First-principles data

[r2SCAN] Th2NiC3 in Immm: bulk modulus = 167 GPa
[r2SCAN] NaPt3O6 in Cmmm: shear modulus = 72 GPa, Young's modulus = 191 GPa
[HSE06] As2BeZr in P3m1, #156: density = 5.49 g/cm³
[r2SCAN] VPO4·H2O in C2/c: largest atomic moment = 1.51 μB, magnetisation = 0.27 T, lead of parallel spins over the best other order = 1.3 meV per magnetic atom
[r2SCAN+U] BeAlMoO4 in Pnma: volume = 9.5 Å³/atom
[r2SCAN] Co4HfTa in P4/mmm, #123: formation energy = -0.15 eV/atom
[r2SCAN] RhScSi in P-62m, #189: formation energy = -1.14 eV/atom
[r2SCAN+rVV10] Cs2Pb3S4 in C2/c, #15: net magnetic moment = 0.00 μB/atom
[PBEsol+DMFT on the frontier bands at 600 K] cubic CoO in Fm-3m, #225, kelvin: 600: instantaneous local moment along one axis by DMFT on the frontier bands = 2.98 μB
[r2SCAN+U] AsCl5Mn4 in P31m, #157: density = 2.71 g/cm³, energy above competing phases = 31 meV/atom
[r2SCAN] GdHg3 in Pm-3m, #221: shear modulus = 21 GPa, Young's modulus = 56 GPa
[HSE06] GaLiN4Si2 in P21, #4: formation energy = -1.04 eV/atom
[r2SCAN] LaOF in P42/mmc: formation energy = -4.10 eV/atom; vs experiment: LaOF (R-3m): formation enthalpy -1211 kJ/mol (powder, 298 K, oxide melt drop solution calorimetry)
[vdW-DF3-opt2] Cs3HO3Sn2 in P-3m1, #164: net magnetic moment = 0.00 μB/atom
[PBE] BrCrSe in F-43m, #216: largest atomic moment = 2.88 μB, magnetisation = 0.00 T, lead of parallel spins over the best other order = -4 meV per magnetic atom
[r2SCAN+rVV10] RbLu2F7 in Pmmn: net magnetic moment = 0.00 μB/atom